Simulation summary

- AuInHfO5 (C2/c): r2SCAN calculated band gap 2.28 eV
- Sc3InN4 (P-3m1): r2SCAN calculated band gap 0.36 eV
- ScGaTe2Se (Pnma): r²SCAN+rVV10 calculated band gap 0.80 eV
- Cu3FeIn2Te6 (No. 115): HSE06 calculated band gap 0.84 eV
- CsNa2YBi2 (No. 26): r2SCAN calculated band gap 1.22 eV
- Y2ScNi2Bi5 (P21/m): r²SCAN+rVV10 calculated band gap 0.00 eV
- BiMoSbSe5 (Pbam): r²SCAN+rVV10 calculated band gap 0.00 eV
- tetraphosphorus pentasulfide (No. 19): HSE06 calculated band gap 3.26 eV
- AgCuAl2S4 (No. 7): HSE06 calculated band gap 3.00 eV
- HfO2 (P21/m): r²SCAN+rVV10 calculated band gap 5.44 eV; vs experiment: HfO2 (phase not stated): band gap 6.0 eV (gate dielectric)
- diberyllium carbide (No. 225): HSE06 calculated band gap 1.91 eV
- Sr2CuSbO6 (No. 87): r²SCAN+U calculated band gap 0.61 eV
- LiRuO3 (No. 161): HSE06 calculated band gap 1.51 eV
- Te2Se2O3 (P1): r²SCAN+rVV10 calculated band gap 1.16 eV
- ScIn3Se6 (No. 160), no spin: r²SCAN+rVV10 calculated band gap 0.00 eV
- TaNb2Se5 (No. 8): r²SCAN+rVV10 calculated band gap 0.00 eV
- aluminium azide (No. 148): GW (G0W0 from HSE06) calculated band gap 7.37 eV
- C15 ScIr2: r2SCAN calculated band gap 0.00 eV; vs experiment: band gap 0 eV (a metal, no gap)
- B6As (Cmcm): HSE06 calculated band gap 3.76 eV; vs experiment: B6As (R-3m): band gap 3.47 eV (0 K, photoluminescence at 8-294 K)
- Rh2SbTe6 (No. 4): r²SCAN+rVV10 calculated band gap 0.00 eV
- ordered MgTe0.8S0.2 (No. 11): HSE06 calculated band gap 2.01 eV
- Nb3VBe4B4 (P-6m2): HSE06 calculated band gap 0.00 eV
- Sn3Se7 (P-1): r²SCAN+rVV10 calculated band gap 0.93 eV
- IrSbTe (No. 198): G0W0 with spin-orbit coupling calculated band gap 1.06 eV